Calculated properties

According to DFT (r2SCAN), orthorhombic copper cadmium germanium sulfide has a volume of 19.8 Å³/atom. Experiment gives it a volume of 19.85 Å³/atom (diffraction).

According to PBE+D3(BJ), 3R-MoSSe in R3m (under an applied pressure of 3 GPa) has a volume of 17.4 Å³/atom.

According to SevenNet-0 (machine-learned potential), ordered GaTe0.5S0.5 in Fmmm has a volume of 26.6 Å³/atom.

At the DFT-LDA level, HfSeS in P-3m1 (ε_biax = +1.5% in the (0001) plane) shows a volume of 22.4 Å³/atom.

According to PET-OMAD-S (machine-learned potential), SnGe3Te4 in Cm has a volume of 27.3 Å³/atom.

At the PET-OMAD-S (machine-learned potential) level, Lu2Zn17 in R-3m (+1.6% biaxial strain in the (0001) plane) shows a volume of 15.3 Å³/atom. Measurements on unstrained Lu2Zn17 (R-3m) find a volume of 15.85 Å³/atom (diffraction).

At the Stillinger-Weber (force field) level, CdHgSe2 in Pmn21 shows a volume of 27.9 Å³/atom.

At the DFT (PBE) level, δ′-niobium mononitride in P63/mmc (optimized from the NiAs prototype) shows a volume of 10.9 Å³/atom. Experimentally, it has a volume of 10.55 Å³/atom (diffraction).

At the DFT (PBE) level, zinc-blende gallium(III) arsenide shows a volume of 24.0 Å³/atom. Experimentally, it has a volume of 22.59 Å³/atom (diffraction).

At the PBE+D3(BJ) level, WSeTe in Pm (ε_biax = +1% in the (001) plane) shows a volume of 23.0 Å³/atom.

At the DFT-LDA level, In2B3Sb5 in Fmm2 (at 0.5 GPa) shows a volume of 22.7 Å³/atom.

At the PET-OMAD-S (machine-learned potential) level, 24R-zinc sulphide shows a volume of 19.2 Å³/atom. As measured, ZnS (8-layer polytype, P63mc) has a volume of 19.71 Å³/atom (diffraction).

According to PET-OMAD-S (machine-learned potential), ordered Ta0.5Nb0.5C in R-3m has a volume of 11.0 Å³/atom.

According to PET-MAD-S 1.6 (machine-learned potential), NaInClI in P4/mmm has a volume of 34.4 Å³/atom.

According to PET-MAD-S 1.6 (machine-learned potential), cubic aluminum nitride in F-43m has a volume of 10.4 Å³/atom. Measurements on AlN (P63mc) find a volume of 10.43 Å³/atom (diffraction).

According to DFT (PBE), Ga3As2Sb in Imm2 (ε_biax = -1% in the (100) plane) has a volume of 25.4 Å³/atom.

According to PET-OMat-S (machine-learned potential), KLiNb2O6 in R3m has a volume of 17.3 Å³/atom.

At the DFT (PBEsol) level, HfTiO4 in Pmmm (+2% biaxial strain in the (001) plane) shows a volume of 11.8 Å³/atom.

According to DFT (PBE), PbNbAsO6 in P312 has a volume of 14.2 Å³/atom.

According to DFT (PBE), Pt3In3Sn2 in Pmm2 (+1% biaxial strain in the (100) plane) (remark: doubtful: the k-mesh, or the interpolation on it, may be too coarse) has a volume of 23.4 Å³/atom.

At the DFT-LDA level, bcc calcium shows a volume of 37.7 Å³/atom. In experiments on Ca (Fm-3m), the volume is 43.93 Å³/atom (298 K, diffraction).

At the DFT (r2SCAN) level, anatase titania (ε_biax = +1.5% in the (100) plane) shows a volume of 11.6 Å³/atom. Experiment gives unstrained TiO2 (I41/amd) a volume of 11.37 Å³/atom (298 K, diffraction).

According to DFT (PBE), FeCoNi2 in Pmm2 (ε_[001] = +1%, uniaxial) has a volume of 11.2 Å³/atom.

According to PET-MAD-S 1.6 (machine-learned potential), CsKTeCl6 in F-43m (+3% biaxial strain in the (111) plane) has a volume of 32.2 Å³/atom.